Computed values

| Formula | Symmetry | System | observed | Method | Result |
|---|---|---|---|---|---|
| Ba2C3 | Pnnm | - | - | HSE06 | computed lowest direct bandgap 1.662 eV; reciprocal of the direction-averaged inverse hole effective mass 0.933 m_0 |
| α-nitrogen (N) | - | - | N2 (Pa-3): optical gap 8.5 eV (film, 6 K, VUV absorption) | DD-RSH-CAM | computed lowest direct bandgap 15.15 eV |
| CaAl2Te4 | P-42m | - | - | r2SCAN | computed lowest direct bandgap 1.873 eV |
| AlGa7Te2Se6 | P3m1 | - | - | HSE06+D3(BJ) | computed lowest direct bandgap 1.610 eV |
| C2H8ClN5O | P-1 | -4.5% uniaxial strain along [001], other dimensions held | - | SCAN0 | computed lowest direct bandgap 6.853 eV |
| alpha-Ga2O3 | R-3c | (10-10)-plane biaxial strain: +1.2% | unstrained Ga2O3 (α (corundum), R-3c): smallest direct gap 5.3 eV | r2SCAN | computed lowest direct bandgap 3.502 eV |
| SbOCl | P4/nmm | fixed SbOBr cell | - | HSE03 | computed lowest direct bandgap 3.870 eV; median ħω of optical transitions 6.601 eV |
| PtSn2HfS8 | P3m1 | (0001)-plane biaxial strain: +2.4% | - | B1WC | computed lowest direct bandgap 2.253 eV; median ħω of optical transitions 5.444 eV |
| AgMgCl3 | R-3 | - | - | HSE06 | computed lowest direct bandgap 4.660 eV |
| CIN | R3m | P = 4 GPa | - | r²SCAN+D3(BJ)-ATM+SOC | computed lowest direct bandgap 4.133 eV |
| KHTeO3 | P-1 | - | - | HSE06 | computed lowest direct bandgap 4.789 eV |
| CaCsI3 | Cmcm | - | - | HSE06 | computed lowest direct bandgap 4.707 eV |